Computed values

compound	symmetry	system	experiment	functional	remark	result
Hf3WO8	Cmmm, orthorhombic	in the WTi3O8 lattice	-	RPBE	doubtful: the average over energy may be far from the value at the Fermi level itself, and can even change the other way	density of states within about 0.4 eV of the Fermi energy 0.428 states/eV per atom
LiNiY2Mg	Cmmm, orthorhombic	-	-	DFT-PBEsol	-	density of states within about 0.2 eV of the Fermi energy 0.678 states/eV per atom
wurtzite ZnS	P6_3mc, hexagonal	biaxially strained by +2% in the (0001) plane, cell otherwise fixed	-	DFT-PBE	-	avg. NN distance r_NN 2.383 angstrom; shortest S–X distance (X in the first shell) 2.383 angstrom; distance from sulfur to the furthest atom in its first coordination sphere 2.393 angstrom
AlGa2P3	P3m1, trigonal	-	-	DFT (LDA)	-	atomic volume 20.1 Å³ per atom
InGaS2	R3m	-	-	PET-OMat-S+D3(BJ) (machine-learned potential)	-	single-crystal elastic constant C44 10.53 GPa
Ti6CN5	C2/m, monoclinic	biaxially strained by -1.5% in the (001) plane	-	DFT-PBEsol	-	density of states within about 0.4 eV of the Fermi energy 0.368 states/eV per atom
InN	F-43m	-	InN (F-43m): highest zone-centre phonon 457 cm⁻¹ (film, Raman scattering)	WC	without LO-TO splitting	maximum zone-center phonon frequency (no LO-TO splitting) 445 cm^-1
SnSi6C7	R3m, rhombohedral	under uniaxial strain of +2.4% in the [0001] direction	-	DFT-PBEsol	-	lattice constant a 3.141 angstrom; lattice parameter c 55.59 angstrom; volumetric mass density 3.894 g/cm3; avg. NN distance r_NN 1.923 angstrom; shortest Si–X distance (X in the first shell) 1.869 angstrom; distance from silicon to the furthest atom in its first coordination sphere 1.926 angstrom
GaAl	P-3m1	-	-	DFT (LDA)	-	density of states within about 0.2 eV of the Fermi energy 0.398 states/eV per atom
HgZnSTe	P-4m2	-	-	Stillinger-Weber (force field)	without LO-TO splitting	maximum zone-center phonon frequency (no LO-TO splitting) 413 cm^-1
CoIrSi2	Pmn2_1, orthorhombic	-	-	MACE-MPA-0 (machine-learned potential)	doubtful: it relaxed to a cell whose proportions differ from the given one's by over 8%	atomic volume 13.2 Å³ per atom
AgCr6Ge4	R-3m, rhombohedral	-	-	DFT-PBE	-	largest single-site spin moment (m_max) 0.000 μB
Ni2PtPd	Cmmm, orthorhombic	-	-	DFT-PBEsol	-	atomic volume 12.7 Å³ per atom
GaCd2CuS4	Cm, monoclinic	-	-	DFT-PBE	-	volumetric mass density 4.460 g/cm3; avg. NN distance r_NN 2.380 angstrom; lattice constant a 13.36 angstrom; b-axis length 3.979 angstrom; lattice parameter c 6.910 angstrom; conventional unit cell angle β 99.54 deg
RbC8	P6/mmm, hexagonal	-	-	PET-MAD-S 1.6 (machine-learned potential)	-	single-crystal elastic constant C44 1.09 GPa
zinc-blende ScN	F-43m	-	ScN (Fm-3m): bulk modulus 221 GPa (powder, synchrotron XRD in a diamond anvil cell to 53.9 GPa)	r2SCAN+rVV10	-	B_0 151 GPa
WSSe	P-6m2	-	-	rVV10	doubtful: it includes the strain energy of another functional's geometry	formation energy -0.64 eV/atom
NiCu2	I4/mmm	+1.6% biaxial strain in the (001) plane, other dimensions held	-	DFT-PBE	-	avg. NN distance r_NN 2.537 angstrom; shortest Ni–X distance (X in the first shell) 2.537 angstrom; distance from nickel to the furthest atom in its first coordination sphere 2.579 angstrom
H4MnO2Br2	C2/m, monoclinic	under uniaxial strain of +1% in the [010] direction	-	DFT-r2SCAN	not the ground state	distance from oxygen to the furthest atom in its first coordination sphere 0.976 angstrom; mean strain normal to the load axis -0.256 %
SrSnTi2O6	P4/mmm	-	-	r2SCAN0	-	calculated band gap 3.56 eV
high cristobalite (SiO2)	-	-	SiO2 (hexagonal, P3121): band gap 8.9 eV (direct)	DFT-HSE06	-	calculated band gap 7.09 eV
ordered Ga1.5Al0.5O3	Cm, monoclinic	sheared by +4.5% between the [100] and [010] axes	-	WC	-	harmonic mean of the directional hole effective masses 3.417 m_e
Ta2O5	Cmmm, orthorhombic	-2.4% strain along [001], no Poisson relaxation	unstrained Ta2O5 (phase not stated): band gap 3.9 eV	HSE06@PBE	-	calculated band gap 4.02 eV
Cs2Rb2PCl	R-3m, rhombohedral	-	-	HSE03	doubtful: the step to a band edge, which was taken from another method's bands, may not hold here	calculated minimum vertical band gap 0.616 eV
YAlO3	R-3c	-	-	DFT (LDA)	doubtful: it includes the strain energy of another functional's geometry	relative energy vs. the Imma polymorph 1.89 meV/atom
CrKO2	C2/m, monoclinic	-	-	optB86b-vdW	-	magnetic moment 0.00 μB/atom
SnLa2PbO6	R3, rhombohedral	-	-	DFT-PBE	without LO-TO splitting	maximum zone-center phonon frequency (no LO-TO splitting) 522 cm^-1
moissanite-6H (SiC)	-	initialized in the P63mc phase	-	SevenNet-l3i5 (machine-learned potential)	-	relative energy vs. the R3m polymorph -0.15 meV/atom
Si	-	-	smallest direct gap 3.3 eV (298 K)	DFT-PBEsol	-	calculated minimum vertical band gap 2.518 eV
In3Ag3Sb2	Pmm2, orthorhombic	4 GPa	-	DFT-PBE	-	density of states within about 0.2 eV of the Fermi energy 0.391 states/eV per atom
Sn2PbBaO6	Amm2, orthorhombic	biaxially strained by +1% in the (001) plane	-	DFT-HSE06	-	calculated minimum vertical band gap 3.187 eV
Ni2Pd2GeSi3	Pm, monoclinic	biaxially strained by +2% in the (001) plane	-	optB86b-vdW	-	density of states within about 0.2 eV of the Fermi energy 0.275 states/eV per atom